{"formula": "Ta2W2Cu", "sg": "I4/mmm", "xc": "EAM (force field)", "volume [Å³ per atom]": 15.9}
{"formula": "CuO₃Ta", "sg": "C2/m", "xc": "r²SCAN", "volume [Å³ per atom]": 13.7}
{"formula": "C₃HfZr₂", "sg": "P3m1", "case": "-1.6% (0001) biaxial strain", "xc": "HSE06", "volume [Å³ per atom]": 15.9}
{"formula": "Mg₂SeTe₃Zn₂", "sg": "P-4m2", "xc": "HSE06", "volume [Å³ per atom]": 29.7}
{"formula": "rhombohedral tungsten disulphide", "case": "uniaxially strained by +0.5% along [11-20]", "xc": "GFN1-xTB (tight binding)", "remark": "doubtful: it relaxed to a cell whose proportions differ from the given one's by over 8%", "volume [Å³ per atom]": 17.0, "experiment": "unstrained WS2 (R3m): volume = 17.74 Å³/atom (diffraction)"}
{"formula": "AlAs₅Ga₃In", "sg": "Imm2", "xc": "r²SCAN", "volume [Å³ per atom]": 23.9}
{"formula": "Al₂As₄In₄NSb", "sg": "Pm", "case": "uniaxially strained by +0.5% along [100]", "xc": "LDA", "volume [Å³ per atom]": 24.3}
{"formula": "CGeSi", "sg": "P3m1", "case": "pressurized to 3 GPa", "xc": "PET-OMat-S (machine-learned potential)", "volume [Å³ per atom]": 13.9}